Simulation summary

compound, space group, system, expt., method, remark, result
pyrite-type HAlO₂, -, uniaxial strain ∥ [001]: +2.4%, unstrained HAlO2 (Pnma): volume = 7.37 Å³/atom (diffraction), SCAN, -, atomic volume 6.8 Å³ per atom
LaCu2, P6/mmm, -, -, WC, -, enthalpy of formation -0.19 eV per atom
B2NP, Cmm2, -, -, GFN1-xTB (tight binding), -, atomic volume 12.7 Å³ per atom
tetragonal Hf₂SrSnO₆, P4/mmm, -, -, HSE06@PBE, -, computed band gap 4.16 eV
SiC, Pmma, -, -, GFN1-xTB (tight binding), doubtful: it relaxed to a cell whose proportions differ from the given one's by over 8%, density of states N(E) averaged over approximately E_F ± 0.2 eV 0.166 states/eV per atom; mean carrier speed at the Fermi energy 7.225 10⁵ m/s
SnO2, P42/nmc, -, -, DFT (LDA), doubtful: the cell is unstable against strain in DFT, elastic constant C11 291.4 GPa; elastic constant C12 257.8 GPa; elastic constant C13 85.31 GPa; elastic constant C33 245.8 GPa; elastic constant C44 -6.27 GPa
trigonal AlGa₅In₂N₈, P3m1, (0001) plane strained biaxially by +0.8%, -, PET-OMAD-S (machine-learned potential), -, strain energy per atom 1.641 meV atom⁻¹; mean in-plane stress (negative in compression) 2.650 GPa
hexagonal InBN₂, P6̄m2, -, -, rVV10, without LO-TO splitting, highest Γ-point phonon frequency 865 1/cm